{"compound": "monoclinic GeSi2N4", "space_group": "P21/m", "system": "+2% (001) biaxial strain, out-of-plane dimension fixed", "method": "LDA", "calculated band gap [eV]": 3.03}
{"compound": "orthorhombic Zn3Cu3Si2", "space_group": "Pmmm", "system": "pressurized to 8 GPa", "method": "PBEsol", "volume [Å³ per atom]": 12.1}
{"compound": "In2SeS", "system": "2D form", "method": "PBE+D3(BJ)", "remark": "doubtful", "ionization potential [eV]": 6.08}
{"compound": "hexagonal WN2", "space_group": "P63/mmc", "method": "PBE", "lattice constant a [Å]": 2.931, "lattice constant c [Å]": 7.794, "density [g/cm³]": 12.13, "mean distance to the nearest neighbour [Å]": 1.640, "observed": "WN2 (hexagonal): density = 7700 kg/m³"}
{"compound": "rhombohedral AgGaS2", "space_group": "R3m", "method": "PET-OMAD-S (machine-learned potential)", "volume [Å³ per atom]": 18.6, "observed": "AgGaS2 (I-42d): volume = 21.30 Å³/atom (diffraction)"}
{"compound": "orthorhombic Sn4GeSi3", "space_group": "Pmm2", "system": "-2.4% equibiaxial strain in (010)", "method": "PBE", "energy relative to the unstrained cell [meV/atom]": 11.46, "mean in-plane stress, positive in tension [GPa]": -2.676}
{"compound": "monoclinic Cu4BiAs3S4", "space_group": "Pm", "system": "+1.6% equibiaxial strain in (001)", "method": "PBEsol", "lattice constant a [Å]": 5.499, "lattice constant b [Å]": 3.922, "lattice constant c [Å]": 11.32, "density [g/cm³]": 5.551, "mean distance to the nearest neighbour [Å]": 2.303, "shortest distance from As to its first shell of neighbours [Å]": 2.287}
{"compound": "orthorhombic TiWO5", "space_group": "Amm2", "system": "-2.4% equibiaxial strain in (001)", "method": "vdW-DF-C09", "energy relative to the unstrained cell [meV/atom]": 25.56, "mean in-plane stress, positive in tension [GPa]": -12.49}
{"compound": "AgInCr2O8", "space_group": "I-4", "system": "-0.8% biaxial strain in the (001) plane", "method": "PBE", "remark": "doubtful", "strain normal to the (001) plane [%]": 1.237}
{"compound": "tetragonal La2RuAlO6", "space_group": "P4/mmm", "system": "pressurized to 5 GPa", "method": "PBE", "remark": "doubtful", "largest spin moment on one atom [μB]": 0.154}
{"compound": "HfPb5C3Ge3", "space_group": "P3m1", "system": "at 4 GPa", "method": "PBEsol", "volume [Å³ per atom]": 21.0}
{"compound": "rhombohedral NaCuTaNbO6", "space_group": "R3", "method": "optB86b-vdW", "remark": "doubtful: it includes the strain energy of another functional's geometry", "energy of formation [eV per atom]": -2.44}
{"compound": "orthorhombic FeV4TaO12", "space_group": "Cmmm", "method": "PBE", "remark": "not the ground state", "density of states within about 0.4 eV of the Fermi level [states/eV per atom]": 0.499, "spin polarisation near the Fermi level [%]": 36.00, "largest spin moment on one atom [μB]": 3.414}
{"compound": "rhombohedral LaInSc2O6", "space_group": "R3", "method": "PBEsol", "remark": "doubtful", "hole mass (harmonic mean over directions) [m_e]": 2.886}
{"compound": "rhombohedral NiO", "space_group": "R-3m", "system": "uniaxial strain ∥ [11-20]: +3%, transverse dimensions constant", "method": "PBEsol", "largest spin moment on one atom [μB]": 1.284, "energy relative to the unstrained cell [meV/atom]": 7.284, "uniaxial stress, positive in tension [GPa]": 9.016, "observed": "unstrained NiO (NaCl type, rhombohedrally distorted, R-3m): ordered moment = 1.8 μB (for Ni)"}
{"compound": "Ga3AsSb2", "space_group": "I-4m2", "method": "PBEsol", "remark": "without LO-TO splitting", "top optical phonon [cm⁻¹]": 238}